2H-WSe2 [P63/mmc], Sn_Se, 1 of 16 replaced by rVV10 → substitution energy E_sub 2.75 eV
(001) Zr2TiN2 surface [C2/m], 11.3 Å thin film by DFT-r2SCAN → surface energy γ 2.29 J/m^2
Co5Ag3 [P1], Au_Ag (next to 6 Ag and 6 Co), 1 of 12 replaced by DFT-r2SCAN (remark: doubtful: it includes the strain energy of another functional's geometry) → substitution energy E_sub -0.35 eV
Ag7Te3Se [Cm], neutral V_Ag (site 5 of 5), 33-atom supercell, elemental reference states by DFT-PBEsol → defect formation energy 0.26 eV
(11-20) InAu2Sb surface [R-3m], 4.2 Å thin film by PBEsol+D3 (remark: doubtful) → DOS within ~0.2 eV of EF 0.332 states/eV per atom
(110) MnAgZn surface [P4/nmm], 3.9 Å thin film by DFT-r2SCAN → calculated E_gap 0.00 eV
TaTi4Nb4 [Fmm2] by DFT-HSE06 → DOS within ~0.4 eV of EF 1.119 states/eV per atom, mixing energy relative to Ta5Nb4 and Ti5Nb4 in the Fmmm structure 10.93 meV/atom
CrPt9Cu2 [P4/mmm], neutral Pt vacancy (site 1 of 4), 48-atom cell by DFT-PBEsol → average nearest-neighbor outward relaxation at the defect site -0.071 Å, maximum host-atom displacement 0.091 Å
TiW3 [Fm-3m] by DFT-PBEsol → calculated E_gap 0.00 eV
BaPd2PSb [I4/mmm], neutral Pd vacancy (next to 4 Sb), 30-atom cell, from the pure elements by DFT-PBEsol → defect formation energy 1.16 eV
Sr2PbS3 [C2/c] by DFT-PBEsol → threshold energy for strong absorption (10 per micrometer) 2.747 eV, R at 589 nm 26.53 %, refractive index at 589 nm 3.124, extinction coefficient at 589 nm 0.000, refractive index at 193 nm 1.717, extinction coefficient at 193 nm 1.671
RuB [P-6m2], (11-20) surface, 7.1 Å film by WC (remark: doubtful: it includes the strain energy of another functional's geometry) → surface energy γ 3.36 J/m^2
Na2BSO4F3 [P-1], Mg_Na (next to 3 F and 3 O), 1 of 8 replaced by optPBE-vdW (remark: doubtful: it includes the strain energy of another functional's geometry) → substitution energy E_sub 2.68 eV
Cd3Hg2S3Se2 [C2], (100) surface, 14.1 Å film by PET-MAD-S 1.6 (machine-learned potential) → surface energy γ 0.52 J/m^2
Rb2LiCdF6 [Fm-3m], Na_Li, 1 of 4 replaced by DFT-PBEsol → substitution energy E_sub 0.49 eV
KNa2CrO4 [I-42m] by HISS (remark: doubtful) → calculated E_gap 3.23 eV
(101) Zr4GeSi surface [P4/mcc], 8.3 Å thin film by DFT-HSE06 → electron work function 3.33 eV
MgAgBi [F-43m], (110) surface, 21.1 Å film by DFT (LDA) → electron work function 4.30 eV
NaSrAs [F-43m] by DFT-r2SCAN → atomic volume 31.1 Å³/atom [expt.: NaSrAs (P-62m): volume = 27.04 Å³/atom (diffraction)]
(101) CaNi4Sb2 surface [I4/mcm], 13.5 Å thin film by DFT-PBEsol → surface energy γ 1.34 J/m^2
(110) Ba5Zn4Ga surface [P4/mmm], 11.3 Å thin film by HISS → DOS within ~0.2 eV of EF 0.705 states/eV per atom
MgZnBiSbN4 [Pc] by B3LYP → calculated E_gap 2.06 eV
CuBS2 [I-42d], Al substituting for B, 1 in 10 by DFT-r2SCAN → a 5.014 Å, unit-cell edge length c 9.209 Å, ⟨d⟩ from the doped site to its 4 NNs 2.218 Å, lattice volume change on a per-atom basis 2.912 %
MgScIr4Ga2 [P4/mmm], neutral V_Mg, 32-atom supercell, elemental reference states by DFT-HSE06 (remark: doubtful: it includes the strain energy of another functional's geometry) → defect formation energy 3.36 eV
(11-20) BaPtZn surface [P-6m2], 4.4 Å thin film by HISS → calculated E_gap 0.00 eV
(010) MnSnSb2O8 surface [Cmmm], 6.8 Å thin film by DFT-r2SCAN (remark: not the ground state) → electron work function 5.77 eV
SnGeSi2O8 [Pm] by SevenNet-l3i5 (machine-learned potential) → compression modulus 234 GPa
Nb4Pt5Sn5 [P1], Zn_Pt (7-fold site), 1 of 10 replaced by DFT-PBEsol (remark: doubtful: the moment doesn't fit the electron count, so bands are partly filled on this k-mesh) → net μ_spin per cell 0.744 μ_B, largest single-site spin moment (m_max) 0.169 μ_B
Sr2Pd4Zn5 [Fmmm], Cd_Zn (site 3 of 3), 1 of 15 replaced by DFT-r2SCAN → DOS within ~0.4 eV of EF 0.338 states/eV per atom
TaNbWMo, (110) slab, thickness of about 9 Å, with substitution of the outermost Mo by Co by DFT-PBEsol → mean distance to the closest neighbouring atom 2.602 Å, separation of the outermost nuclei along the surface normal 6.600 Å, separation between a replacement atom and the closest atom in the rest of the thin film 2.492 Å
ZrTi2MoN2 [P2/m] by DFT-r2SCAN → a 4.871 Å, length of lattice vector b 3.037 Å, unit-cell edge length c 10.54 Å
La2Sn2O7 pyrochlore, Sr_La, 1 of 8 replaced by HISS (remark: doubtful) → net μ_spin per cell 1 μ_B